Calculated properties

[HSE] β-LaSc3(BO3)4 [R32]: lattice thermal conductivity in its best direction at 300 K by the Boltzmann equation in HSE06 = 3.49 W/(m K)
[an independent-particle absorption spectrum (r2SCAN, shifted to HSE06's gap)] orthorhombic Ca2Si: computed height of the onset of absorption above the band gap = 0.56 eV, birefringence at 589 nm = 0.795, refractive index at 589 nm = 4.56 [lab value: Ca2Si (Pnma): refractive index = 3.53 (film, transmission and reflection spectra)]
[r²SCAN] (001)-oriented BaTa4O6 surface [P4/mmm]: surface energy = 1.20 J/m2
[r²SCAN] Ta2Nb5W5 [C2/m]: volume = 17.0 Å³/atom
[r²SCAN] (312)-oriented Sc5Co2 surface [C2/c], NM calculation: work function = 3.33 eV
[ensemble Monte Carlo (on r2SCAN's valleys corrected by HSE06)] Zn2TaN3 [Cmc2_1]: fall of the electrons' velocity between the field of its maximum and twice that field = 7 %, maximum drift velocity of electrons = 1.27 10⁷ cm/s, field at which electrons reach 90% of their maximum velocity = 270 kV/cm, electron mobility along the field by Monte Carlo = 130 cm²/(V s), mean energy of electrons at 300 kV/cm = 0.099 eV, mean velocity of electrons over their first 50 nm at 300 kV/cm = 1.17 10⁷ cm/s
[r²SCAN] AlTi3N4 [Pm-3m]: formation energy = -1.70 eV/atom
[r²SCAN] BaCaAg3 [Cmcm]: formation energy = -0.28 eV/atom
[r2SCAN+rVV10] Ag2CuAsS4 [Pc]: shear modulus = 17 GPa, Young's modulus = 48 GPa
[r2SCAN+rVV10] AuBi3 [R-3m]: formation energy = 0.04 eV/atom
[G0W0@r2SCAN] Ti4C3Bi [R-3m]: lifetime of electrons at 2 eV by G0W0 = 5.0 fs, inelastic mean free path of electrons at 2 eV by G0W0 = 1.0 nm, inelastic mean free path of electrons at 5 eV by G0W0 = 0.4 nm, lifetime of holes at 2 eV by G0W0 = 15.1 fs, inelastic mean free path of holes at 2 eV by G0W0 = 5.6 nm
[r²SCAN] MnPt6Cu [Fm-3m]: volume = 14.7 Å³/atom
[r2SCAN+rVV10] Nb6MoRu [R-3m], (01-15) surface: surface energy = 2.99 J/m2
[Ziman's formula (on r2SCAN's electron-phonon coupling, with PBEsol's spin-orbit correction)] HgSb2 [P-3m1]: rise of the phonon-limited resistivity with temperature at 300 K in r2SCAN, with any correction for spin-orbit coupling = 0.340 % per K
[r²SCAN] Co5Ga6 [Immm], (011) surface: surface energy = 1.69 J/m2
[Boltzmann equation in r2SCAN+rVV10, with O's mass set to 127.6] manganosite (MnO), temperature: 300, mass of: O, mass: 127.6 (remark: without scattering by spins): mean lattice thermal conductivity at 300 K by the Boltzmann equation in r2SCAN, with one element's mass changed = 7.06 W/(m K), lattice thermal conductivity in its best direction at 300 K by the Boltzmann equation in r2SCAN, with one element's mass changed = 7.06 W/(m K), lattice thermal conductivity in its worst direction at 300 K by the Boltzmann equation in r2SCAN, with one element's mass changed = 7.06 W/(m K), ratio of the best direction's lattice thermal conductivity to the worst's at 300 K by the Boltzmann equation in r2SCAN, with one element's mass changed = 1.00, mean lattice thermal conductivity with one isotope of each element at 300 K by the Boltzmann equation in r2SCAN, with one element's mass changed = 7.08 W/(m K), lattice thermal conductivity along a at 300 K by the Boltzmann equation in r2SCAN, with one element's mass changed = 7.06 W/(m K)
[Boltzmann equation in r2SCAN] BaZnPF [P4/nmm]: share of the lattice thermal conductivity that is tunnelling between modes at 300 K by the Boltzmann equation in r2SCAN = 3.00 %, ratio of the best direction's lattice thermal conductivity to the worst's at 300 K by the Boltzmann equation in r2SCAN = 1.41, lattice thermal conductivity in its worst direction at 300 K by the Boltzmann equation in r2SCAN = 3.77 W/(m K), mean width of the phonons, as a share of their frequency, at 300 K by the Boltzmann equation in r2SCAN = 2.50 %, mean lattice thermal conductivity at 300 K by the Boltzmann equation in r2SCAN = 4.81 W/(m K), mean lattice thermal conductivity in r2SCAN at 300 K in grains of 20 nm = 2.09 W/(m K)
[r2SCAN+rVV10] (0001)-oriented RbScMo2O8 surface [P-3m1]: surface energy = 0.32 J/m2
[GGA-PBEsol] Cu2ZrIn [Fm-3m]: shear modulus = 57 GPa, Young's modulus = 149 GPa
[r²SCAN] cubic ZrOS: bulk modulus = 143 GPa
[r²SCAN] BaTi6O13 [P-1]: lattice thermal conductivity in its best direction at 300 K by the Boltzmann equation in r2SCAN = 2.54 W/(m K)
[Boltzmann equation in r2SCAN, with Ca's mass set to 207.2] CaPbTe2 [R-3m], temperature: 300, mass of: Ca, mass: 207.2: mean lattice thermal conductivity at 300 K by the Boltzmann equation in r2SCAN, with one element's mass changed = 1.77 W/(m K), lattice thermal conductivity in its best direction at 300 K by the Boltzmann equation in r2SCAN, with one element's mass changed = 1.85 W/(m K), lattice thermal conductivity in its worst direction at 300 K by the Boltzmann equation in r2SCAN, with one element's mass changed = 1.73 W/(m K), ratio of the best direction's lattice thermal conductivity to the worst's at 300 K by the Boltzmann equation in r2SCAN, with one element's mass changed = 1.07, mean lattice thermal conductivity with one isotope of each element at 300 K by the Boltzmann equation in r2SCAN, with one element's mass changed = 1.78 W/(m K), mean width of the phonons, as a share of their frequency, at 300 K by the Boltzmann equation in r2SCAN, with one element's mass changed = 3.33 %
[r²SCAN] PrPd2Ga3 [P6/mmm]: bulk modulus = 117 GPa
[r²SCAN] Sc3Se3S [I4132]: density = 4.35 g/cm³, energy above competing phases = 28 meV/atom, cohesive energy = 5.23 eV/atom, states at Fermi level = 0.42 per eV per atom